{"formula": "InGaO3", "sg": "R32", "xc": "PBEsol", "a-axis lattice constant [Å]": 5.272, "lattice constant c [Å]": 13.89}
{"formula": "BiSbTe3", "sg": "No. 8", "xc": "PBE+D3(BJ)", "a-axis lattice constant [Å]": 14.99, "lattice parameter b [Å]": 8.660, "lattice constant c [Å]": 11.21}
{"formula": "SnGe2N4", "sg": "P21/m", "xc": "r2SCAN", "a-axis lattice constant [Å]": 8.271, "lattice parameter b [Å]": 3.191, "lattice constant c [Å]": 8.345, "ρ [g/cm3]": 5.522, "avg. NN distance r_NN [Å]": 1.864, "β (conventional cell) [deg]": 119.1}
{"formula": "Ga2NAs", "sg": "No. 156", "case": "Ge_As center (site 1 of 4), Ge doping level: 25%", "xc": "PBE", "a-axis lattice constant [Å]": 3.597, "lattice constant c [Å]": 24.56, "average distance from the dopant site to its 4 nearest neighbors [Å]": 2.453, "change in cell volume per atom [%]": -0.881}
{"formula": "ordered WSe1.5Te0.5", "sg": "No. 12", "xc": "PBE+D3(BJ)", "a-axis lattice constant [Å]": 26.75, "lattice parameter b [Å]": 3.336, "lattice constant c [Å]": 5.762, "ρ [g/cm3]": 9.655, "avg. NN distance r_NN [Å]": 2.566, "β (conventional cell) [deg]": 101.5}
{"formula": "PbAg2O2", "sg": "No. 15", "case": "N_O center, N doping level: 25%", "xc": "PBE", "a-axis lattice constant [Å]": 8.804, "lattice parameter b [Å]": 9.239, "lattice constant c [Å]": 6.205, "average distance from the dopant site to its 4 nearest neighbors [Å]": 2.203, "change in cell volume per atom [%]": 0.525}
{"formula": "InSc2YN4", "sg": "No. 139", "xc": "r2SCAN", "a-axis lattice constant [Å]": 4.674, "lattice constant c [Å]": 9.267}
{"formula": "ordered Ta0.25Nb0.75N", "sg": "No. 187", "case": "vanadium on the niobium site (site 2 of 2), 1 out of 12", "xc": "PBE", "a-axis lattice constant [Å]": 2.947, "lattice constant c [Å]": 11.49, "average distance from the dopant site to its 6 nearest neighbors [Å]": 2.193, "change in cell volume per atom [%]": -1.159}
{"formula": "CsCl-type CdSr", "expt.": "a = 4.011 Å (CsCl type)", "xc": "PBE", "a-axis lattice constant [Å]": 4.068, "ρ [g/cm3]": 4.934, "avg. NN distance r_NN [Å]": 3.523, "mean Cd–neighbor distance (8 nearest neighbors) [Å]": 3.523}
{"formula": "ordered Mg0.6Zn0.4O", "sg": "No. 166", "xc": "PBE", "a-axis lattice constant [Å]": 3.035, "lattice constant c [Å]": 36.99}
{"formula": "Bi2MnSe2Te2", "case": "Zr_Bi center in a sheet, 1 out of 8", "xc": "PBE", "a-axis lattice constant [Å]": 4.216, "thickness t measured between outermost atomic centres [Å]": 10.61, "average distance from the dopant site to its 3 nearest neighbors [Å]": 2.646, "ΔA_atom/A_atom [%]": -0.796}
{"formula": "ordered Si0.5Ge0.25Sn0.25", "sg": "No. 25", "xc": "PBEsol", "a-axis lattice constant [Å]": 4.053, "lattice parameter b [Å]": 4.079, "lattice constant c [Å]": 5.792}
{"formula": "Ga2InAsSb2", "sg": "No. 156", "case": "P_As center, 1 out of 4", "xc": "PBEsol", "a-axis lattice constant [Å]": 4.303, "lattice constant c [Å]": 10.61, "average distance from the dopant site to its 4 nearest neighbors [Å]": 2.523, "change in cell volume per atom [%]": -0.878}
{"formula": "Cu", "sg": "Fm-3m", "expt.": "a = 3.608 Å (fcc, polycrystal, electrodeposited, 99.8% pure)", "xc": "PBEsol", "a-axis lattice constant [Å]": 3.557}
{"formula": "SnMg14Sb", "sg": "No. 38", "xc": "PBEsol", "a-axis lattice constant [Å]": 10.08, "lattice parameter b [Å]": 6.797, "lattice constant c [Å]": 10.63}
{"formula": "NbTaN", "sg": "No. 157", "case": "Sb_Ta center, Sb doping level: 16.7%", "xc": "r2SCAN", "a-axis lattice constant [Å]": 5.355, "lattice constant c [Å]": 5.009, "average distance from the dopant site to its 3 nearest neighbors [Å]": 2.569, "change in cell volume per atom [%]": 2.874}
{"formula": "PdPtSi2", "sg": "No. 31", "xc": "PBEsol", "a-axis lattice constant [Å]": 3.546, "lattice parameter b [Å]": 5.549, "lattice constant c [Å]": 5.984, "ρ [g/cm3]": 10.09, "avg. NN distance r_NN [Å]": 2.424, "minimum atomic pair distance r_min [Å]": 2.415}
{"formula": "TaWSe2Te2", "sg": "No. 156", "xc": "rev-vdW-DF2", "a-axis lattice constant [Å]": 3.495, "lattice constant c [Å]": 13.51}
{"formula": "Ge2SiN4", "sg": "No. 11", "case": "O_N center (site 2 of 4), O doping level: 6.25%", "xc": "r2SCAN", "a-axis lattice constant [Å]": 7.908, "lattice parameter b [Å]": 3.030, "lattice constant c [Å]": 7.948, "average distance from the dopant site to its 3 nearest neighbors [Å]": 1.903, "change in cell volume per atom [%]": 1.538}
{"formula": "ordered Sc0.5Al0.5N", "sg": "No. 166", "xc": "PBEsol", "a-axis lattice constant [Å]": 3.030, "lattice constant c [Å]": 14.68, "ρ [g/cm3]": 4.268, "avg. NN distance r_NN [Å]": 2.109, "minimum atomic pair distance r_min [Å]": 2.083}
{"formula": "FeCoNi", "sg": "P3m1", "case": "Zn substituting for Fe, 1 in 9", "xc": "PBEsol", "a-axis lattice constant [Å]": 2.467, "lattice constant c [Å]": 6.094, "average distance from the dopant site to its 12 nearest neighbors [Å]": 2.493, "change in cell volume per atom [%]": 0.441}
{"formula": "CrWB8", "sg": "No. 12", "case": "C_B center (site 2 of 4), C doping level: 12.5%", "xc": "PBE", "a-axis lattice constant [Å]": 7.435, "lattice parameter b [Å]": 2.910, "lattice constant c [Å]": 7.396, "average distance from the dopant site to its 4 nearest neighbors [Å]": 1.750, "change in cell volume per atom [%]": -1.613}
{"formula": "pyrite-type AuSb2", "case": "As_Sb center, 1 out of 16", "xc": "PBE", "a-axis lattice constant [Å]": 6.749, "average distance from the dopant site to its 4 nearest neighbors [Å]": 2.718, "change in cell volume per atom [%]": -1.216}
{"formula": "Cu2Sb", "sg": "P4/nmm", "expt.": "a = 4.001, c = 6.104 Å (diffraction), density = 8.42 g/cm³ (cuprostibite, calculated from cell, natural mineral, X-ray)", "xc": "PBE", "a-axis lattice constant [Å]": 4.032, "lattice constant c [Å]": 6.144, "ρ [g/cm3]": 8.272, "avg. NN distance r_NN [Å]": 2.616, "minimum atomic pair distance r_min [Å]": 2.589}